First-principles data

triclinic Mg5Al(OH)13·4H2O in P1 by r2SCAN+rVV10 -> average Bader charge of Mg 1.76 e, average Bader charge of Al 2.59 e, average Bader charge of O -1.41 e, average Bader charge of H 0.60 e
monoclinic Y2In2Ga intermetallic in C2/m by r²SCAN -> ΔHf -0.6 eV atom⁻¹
monoclinic GdP2RbSe6 in P21 by r2SCAN+rVV10 -> magnetic moment at the Gd site 7.02 μ_B
CaLaNi6Pd2B2 in P6/mmm by r²SCAN -> absolute value of the nuclear quadrupole coupling constant of lanthanum 127 MHz, frequency of the uppermost La NQR line 27.2 MHz, EFG tensor eigenvalue Vzz for Ni 3.11 ×10²¹ V/m², Ni quadrupolar asymmetry parameter ηQ 0.99, absolute value of the nuclear quadrupole coupling constant of nickel 12.2 MHz, frequency of the uppermost Ni NQR line 7.02 MHz
tetragonal lanthanum zinc gallium germanide La2Zn4GaGe3 in P-4m2 by r²SCAN -> ΔHf -0.5 eV atom⁻¹
RhCuZnGa in F-43m by r²SCAN -> real dielectric function ε1(633 nm) -4.9, imaginary part of the dielectric function at 633 nm 6.7
monoclinic calcium platinum silicide Ca3Pt2Si4 in C2/m by r²SCAN -> elastic tensor component C44 48.7 GPa, elastic tensor component C55 70.5 GPa, elastic tensor component C66 45.8 GPa, elastic tensor component C15 -19.6 GPa, elastic tensor component C25 -26.8 GPa, elastic tensor component C35 -38.3 GPa
Ti4IrZn in C2/m by r²SCAN -> shortest Ti–Ir bond length 2.68 Å, shortest Ti–Zn bond length 2.71 Å
rhombohedral Pt4Au intermetallic in R-3m by r²SCAN -> mean interband ε″ (800–2500 nm) 55
orthorhombic iron scandium plutonium oxide FeSc2PuO8 in Cmmm by r2SCAN+U shifted to the HSE06 gap -> refractive index along the a axis at 589 nm 2.63, b-axis refractive index at 589 nm 2.38, refractive index along the c axis at 589 nm 2.88
orthorhombic vanadium gallium carbide V5GaC2 in Immm by r²SCAN (remark: metallic, and in good metals electrons carry most of the heat) -> bulk/shear modulus ratio 2.02, speed of longitudinal sound waves 7.74 km s⁻¹, sound velocity vT (shear mode) 4.23 km s⁻¹, average sound velocity 4.71 km s⁻¹, T_Debye 625 K, lower limit of lattice thermal conductivity 1.8 W/(m K)
cubic YbPd intermetallic in Pm-3m by r²SCAN -> V/N 21 Å^3/atom; vs lab value: volume = 20.48 Å³/atom (diffraction)
rhombohedral sodium praseodymium erbium sulfide Na4PrEr3S8 in R-3m by r²SCAN -> effective mass of electrons 0.61 m0
silicon by HSE -> calculated lowest direct bandgap 3.31 eV, bandgap calculated with spin–orbit coupling (SOC) 1.12 eV; vs lab value: smallest direct gap = 3.4 eV (298 K, at Γ), band gap = 1.12 eV (diamond cubic, 300 K, absorptance spectroscopy with Tauc analysis)
rhombohedral palladium gold bismuth antimonide Pd3AuBi2Sb6 in R-3 by r²SCAN -> elastic tensor component C15 0.1 GPa
monoclinic Co4NiIr3 intermetallic in C2/m by r2SCAN+SOC -> magnetocrystalline anisotropy constant 24.8 MJ/m³, magnetocrystalline anisotropy energy 3.1 meV per magnetic atom, anisotropy field 47 T, magnetic hardness parameter √(K/(μ₀M_s²)) 4.22, theoretical limit of the magnetic energy product (BH)_max 348 kJ/m³, magnetic polarization J (spin only) 1.32 T
Co(O2)F2 in P2/c by r2SCAN+U+rVV10 -> modulus of rigidity (G) 11.7 GPa, elastic modulus (E) 30.4 GPa, Poisson's ratio σ 0.30, crystal density 3.15 g/cc, inverse volume compressibility 19.4 GPa, universal anisotropic index 7.0
orthorhombic tantalum niobium phosphide TaNbP in Pnma by r²SCAN -> R at λ = 450 nm 52 %, R at λ = 550 nm 55 %, R at λ = 633 nm 56 %, R at λ = 650 nm 56 %
monoclinic NpO6S in P21/c by r²SCAN -> effective mass of electrons 49.00 m0
stringhamite (CaCuSiO4·H2O) by r2SCAN+U -> shortest H–O bond length 0.98 Å, shortest Si–O bond length 1.62 Å, shortest Cu–O bond length 1.92 Å, shortest Ca–O bond length 2.32 Å
rhombohedral F4Pu2Te in R-3m by r²SCAN -> shortest Pu–F bond length 2.37 Å, shortest Pu–Te bond length 3.31 Å
orthorhombic SrPt2Al4 intermetallic in Pnma by r²SCAN -> 4d-projected local density of states at the Fermi level per eV per strontium atom 0.42, 5d-projected local density of states at the Fermi level per eV per platinum atom 0.16, 3p-projected local density of states at the Fermi level per eV per aluminum atom 0.32
Ba4Ag2Mn2O2(AsO3)(AsO4)3 in P1 by r2SCAN+U -> density of states effective mass for electrons 5.3 m0, 300 K effective density of conduction-band states NC 3.1e+20 per cm³, energy difference from the first conduction band to the next with the same spin 0.14 eV, exchange splitting between the conduction band minima of the two spin channels 1.44 eV, mh* 4.0 m0, hole DOS effective mass 3.1 m0
orthorhombic scandium silver telluride Sc6AgTe2 in Pnma by r²SCAN -> elastic tensor component C44 42.0 GPa, elastic tensor component C55 36.9 GPa, elastic tensor component C66 53.7 GPa
monoclinic calcium silver gallium fluoride CaAg2GaF8 in P2/m by r²SCAN -> net spin moment 0.1 Bohr magnetons per atom
orthorhombic lanthanum zinc oxide La3ZnO6 in Cmc21 by r²SCAN -> 5d-projected local density of states at the Fermi level per eV per lanthanum atom 0.017, 4f-projected local density of states at the Fermi level per eV per lanthanum atom 0.020, 3d-projected local density of states at the Fermi level per eV per zinc atom 0.15, 2p-projected local density of states at the Fermi level per eV per oxygen atom 0.35
triclinic B2O5Sn2 in P1 by r²SCAN -> number of 2p electrons per oxygen atom in filled states 4.9, O 2p-band center vs. VBM (occupied states) -4.48 eV
rhombohedral potassium lithium gallium hydride KLiGa2H8 in R-3 by r2SCAN shifted to the HSE06 gap -> refractive index in the long-wavelength limit 1.69, ε_inf 2.87, 589 nm refractive index 1.73, long-wavelength birefringence 0.009, refractive-index anisotropy at 589 nm 0.009, constringence 31
monoclinic strontium palladium phosphide SrPd3P2 in C2/m by r²SCAN -> bare intraband plasma frequency ħω_p 3.23 eV, lowest of the three principal unscreened plasma energies 2.82 eV, lowest plasmon energy ħω_pl 15.24 eV, LSPR quality factor −ε′/ε″ (λ = 633 nm) 0.52, solar-weighted absorptance of an optically thick sample 43 %, daylight transmission at 10 nm thickness 46 %
rhombohedral hafnium tin nitride Hf2SnN in R3m by r²SCAN -> calculated bandgap 0.0 eV
monoclinic ClInPbS2 in P21/m by r2SCAN+rVV10 -> electron effective mass along c 0.25 m0, conduction-band effective mass along the bc-plane normal 0.68 m0, b-axis electron effective mass 0.84 m0
monoclinic Mn2O7Si2 in C2/m by r2SCAN+U -> V/N 11 Å^3/atom